| crystal | symmetry | case | method | remark | result | observed |
|---|---|---|---|---|---|---|
| AlIn₃Sc₄N₈ | R3m, no. 160 | - | MACE-MPA-0 (machine-learned potential) | - | incompressibility 190 GPa | - |
| Ga₂ZnCu₉ | P4/mmm, no. 123 | neutral Zn-on-Cu antisite defect (Zn_Cu) (site 3 of 4), pure-element reservoirs, 48-atom supercell | DFT (PBEsol) | - | defect formation enthalpy ΔHf 0.12 eV | - |
| AlLa₂Si | Amm2, no. 38 | neutral interstitial Al (Alᵢ), pure-element reservoirs, 48-atom supercell | DFT-LDA | doubtful: it includes the strain energy of another functional's geometry | defect formation enthalpy ΔHf 1.51 eV | - |
| Ag₄PdMg₅ | P4/mmm, no. 123 | (1 0 1) facet, 12.7 Å thick film | SOGGA | - | E_vac − EF 3.72 eV | - |
| ScTiAl6 | P4/mmm | neutral Al-on-Sc antisite, 32-atom cell | hybrid DFT (HSE06) | - | near-Fermi-level density of states (DOS, window half-width ≈ 0.4 eV) 0.341 states/eV per atom | - |
| Al₂Ni₃Sr | P6/mmm, no. 191 | Zn on the Al site (Zn_Al), substituted fraction x = 1/12 | hybrid DFT (HSE06) | - | substitution energy E_sub 0.73 eV | - |
| In₃SeF₇ | - | sheet | WC | - | computed largest energy gap near the Fermi level 3.017 eV; computed electronic gap between occupied and empty levels 3.017 eV | - |
| Ta₃B₂As | P6₃/mmc, no. 194 | neutral interstitial Ta (Taᵢ), 36 atoms per supercell | TM | - | near-Fermi-level density of states (DOS, window half-width ≈ 0.4 eV) 0.280 states/eV per atom | - |
| TiTe2 | P63mc | sheet, 1 layer | vdW-DF-cx | - | near-Fermi-level density of states (DOS, window half-width ≈ 0.2 eV) 0.487 states/eV per atom | - |
| rocksalt InN | Fm3̄m, no. 225 | - | rSCAN | - | average volume per atom 12.6 A^3/atom | InN (P63mc): volume 15.39 Å³/atom (diffraction) |
| MnLiNaBr₄ | I4̄, no. 82 | - | hybrid DFT (HSE06) | - | incompressibility 8 GPa | - |
| ZnSc₂N | Cmcm, no. 63 | (0 0 1) facet, 13.3 Å thick film | GAM | - | near-Fermi-level density of states (DOS, window half-width ≈ 0.2 eV) 0.768 states/eV per atom | - |
| ZnGaInO₄ | R3m, no. 160 | neutral Ag interstitial (Agᵢ), 28 atoms per supercell | mBJ | - | computed largest energy gap near the Fermi level 2.096 eV; computed electronic gap between occupied and empty levels 0.000 eV | undoped ZnGaInO4 (R-3m): band gap 3.5 eV (single crystal) |
| Al₂NbHf₃C₂ | P3m1, no. 156 | neutral Hf vacancy defect (Vac_Hf) (site 3 of 3), pure-element reservoirs, 32-atom supercell | DFT (PBEsol) | - | defect formation enthalpy ΔHf 6.10 eV | - |
| AlSrSiH | P3m1, no. 156 | - | r²SCAN+D3(BJ) | - | average volume per atom 18.8 A^3/atom | - |
| InGa3S4 | Cm | - | DFT-LDA | doubtful: it includes the strain energy of another functional's geometry | formation enthalpy -0.72 eV/atom | - |